Simulation summary

NiNb4As (space group P4/mcc), (101) face, 7.8 Å thick layer by DFT (PBEsol) → density of electronic states g(E) within roughly 0.2 eV on either side of the Fermi level 1.008 states/eV per atom
SnMgPAs (space group I212121), substitutional germanium impurity at the arsenic site, 1 in every 8 substituted by DFT (r2SCAN) → calculated max. energy gap near E_F 0.487 eV, calculated ε(lowest unoccupied) − ε(highest occupied) 0.309 eV
TaSe4 (space group P4/mcc), (110) face, 12.5 Å thick layer by DFT (r2SCAN) → γ_surf 0.07 J/m²
CrIrCo2 (space group Cmcm), (001) surface, 8.0 Å film by N12 (remark: doubtful: it includes the strain energy of another functional's geometry) → γ_surf 2.81 J/m²
Co4FeCr (space group P-1) by DFT (r2SCAN) (remark: doubtful) → spin polarisation of the electronic states near the Fermi level -54.58 %, largest local magnetic moment (spin contribution) 2.975 μ_B
MoW4Nb (space group C2/m), (100) face, 3.9 Å thick layer by DFT (r2SCAN) → mean distance to the closest neighbouring atom 2.480 angstrom, slab thickness between the outermost nuclei 2.292 angstrom, closest atom–atom distance 2.359 angstrom
LiH2AsOF6 (space group Imma), neutral F vacancy (site 1 of 2), 44-atom cell by hybrid DFT (HSE06) (remark: doubtful: differences from other cells or methods may come from unequal k-meshes, smearings or other settings) → largest local magnetic moment (spin contribution) 0.178 μ_B
MoCo2Al (space group Fm-3m), (110) surface, 10.3 Å film by DFT (r2SCAN) → mean distance to the closest neighbouring atom 2.469 angstrom, slab thickness between the outermost nuclei 8.462 angstrom, closest atom–atom distance 2.403 angstrom
ordered Zr0.5Ti0.5O2 (space group P-421m), (100) face, 7.1 Å thick layer by DFT (PBEsol) → γ_surf 1.04 J/m²
Sc4RuAg3 (space group P4/mmm), neutral Ag vacancy (next to 5 Ag, 1 Ru and 8 Sc), 32-atom cell, from the pure elements by hybrid DFT (HSE06) (remark: doubtful: it includes the strain energy of another functional's geometry) → defect formation energy 1.51 eV
romarchite (SnO) by r2SCAN+rVV10 → lattice parameter a 3.793 angstrom, cell length c 4.762 angstrom; vs expt.: a = 3.804, c = 4.826 Å (tetragonal PbO (B10) type)
AgAu5 (space group P-62m) by DFT (PBEsol) → calculated bandgap energy 0.00 eV
rutile SnO2 (space group P42/mnm), substitutional nickel impurity at the tin site, 1 in every 8 substituted by hybrid DFT (HSE06) (remark: doubtful) → calculated max. energy gap near E_F 1.584 eV; vs expt.: undoped SnO2 (rutile, P42/mnm): band gap 3.8 eV (powder, UV-vis-NIR diffuse reflectance)
ZnRh5Fe4 (space group P4/mmm) by DFT (r2SCAN) → density of electronic states g(E) within roughly 0.2 eV on either side of the Fermi level 0.469 states/eV per atom, spin polarisation of the electronic states near the Fermi level -67.62 %, largest local magnetic moment (spin contribution) 3.467 μ_B
CoFCl, neutral chlorine monovacancy in a sheet, calculated in a cell of 36 atoms by DFT (PBEsol) → ionisation energy 5.53 eV
Mo4W2C5Si (space group P3m1), substitutional vanadium impurity at the tungsten site (6-fold site), x_V = 25% by DFT (r2SCAN) → lattice parameter a 2.921 angstrom, cell length c 17.82 angstrom, average of the 6 shortest interatomic distances from the doping site 2.158 angstrom, change in average atomic volume -0.857 %